compound; symmetry; system; experimental value; method; result
ordered Hf0.5Zr0.5S2; No. 164; (0001) in-plane biaxial strain of +0.8%; -; PBE+D3(BJ); "a 3.646 Å; cell length c 11.43 Å; density ρ 5.024 g cm⁻³; mean nearest-neighbour distance 2.554 Å; shortest Hf–neighbor distance in the first coordination shell 2.550 Å; first-shell Hf bond distance (max.) 2.550 Å"
ordered Ga0.5Al0.5As0.5Sb0.5; No. 25; -; -; PET-MAD-S 1.6 (machine-learned potential); bulk modulus 58 GPa
CuO3Si; No. 31; 1.5 GPa; CuO3Si (R-3) at ambient pressure: volume 15.50 Å³/atom (diffraction); LDA; volume 11 Å3/atom
Ba4Bi3; No. 220; -; volume 41.94 Å³/atom (diffraction); CHGNet 0.3.0 (machine-learned potential); volume 45 Å3/atom